In the lab, Ca4Al6O13 (I-43m) shows a volume of 15.12 Å³/atom (diffraction). According to r2SCAN meta-GGA, sodalite-type tetracalcium trialuminate has a mean atomic volume of 15 Å³/atom.

According to r²SCAN+rVV10, Hg2TeI2 (P212121, No. 19) has a mean atomic volume of 39 Å³/atom.

At the r2SCAN meta-GGA level, Sc3ZrC3O (Pmmm, No. 47) shows a mean atomic volume of 12 Å³/atom.

At the r2SCAN meta-GGA level, BONH2 (P212121) shows a mean atomic volume of 6 Å³/atom.

According to r²SCAN+U+rVV10, Co7Si6O12Cl14 (P-3, No. 147) has a mean atomic volume of 18 Å³/atom.

As measured, Ta2Se (P4/nmm) has a volume of 18.67 Å³/atom (diffraction). At the r2SCAN meta-GGA level, Ta2Se (C2/m, No. 12) shows a mean atomic volume of 18 Å³/atom.

At the rev-vdW-DF2 level, Ga5Sb2 (R-3m, No. 166) shows a mean atomic volume of 23 Å³/atom.

According to HSE06+D3, CuHgSeI (Pmma, No. 51) has a mean atomic volume of 27 Å³/atom.

At the r²SCAN+rVV10 level, AuGaO2 (P63/mmc, No. 194) shows a mean atomic volume of 12 Å³/atom.

According to r²SCAN+U, FeIn3O6 (Ia-3, No. 206) has a mean atomic volume of 12 Å³/atom.

At the r2SCAN meta-GGA level, Bi8TiF6 (Pmmn) shows a mean atomic volume of 27 Å³/atom.

When YCuSi (P63/mmc) is measured, the volume is 18.49 Å³/atom (diffraction). According to r2SCAN meta-GGA, YCuSi (P63/mmc) has a mean atomic volume of 19 Å³/atom.

At the r2SCAN meta-GGA level, ThRuH2 (P-6m2, No. 187) shows a mean atomic volume of 14 Å³/atom.

At the r²SCAN+rVV10 level, NaGaGeSi2As2 (R3m, No. 160) shows a mean atomic volume of 22 Å³/atom.

According to HSE06 hybrid DFT, ZnPt2S3 (I-4m2, No. 119) has a mean atomic volume of 19 Å³/atom.

At the r²SCAN+rVV10 level, NbTeI3 (P2/c) shows a mean atomic volume of 36 Å³/atom.

At the r2SCAN meta-GGA level, InTi2O5 (C2/m, No. 12) shows a mean atomic volume of 13 Å³/atom.

At the r²SCAN+U level, Ac2Cu2O5 (Ima2, No. 46) shows a mean atomic volume of 14 Å³/atom.

According to DFT-LDA, U8VMo2Tc (Pmmm, No. 47) has a mean atomic volume of 17 Å³/atom.

According to r2SCAN meta-GGA, LiTi3S4 (P-3m1) has a mean atomic volume of 15 Å³/atom.

At the r2SCAN meta-GGA level, V3CrCoB4 (Cm, No. 8) shows a mean atomic volume of 9 Å³/atom.

At the r2SCAN meta-GGA level, Ir2Ga3 (P-3m1, No. 164) shows a mean atomic volume of 16 Å³/atom.

According to DFT (PBEsol), Zr3B2C2 (R-3m, No. 166) has a mean atomic volume of 12 Å³/atom.

At the HSE06 hybrid DFT level, Ti2Ta2O9 (Cmmm) shows a mean atomic volume of 13 Å³/atom.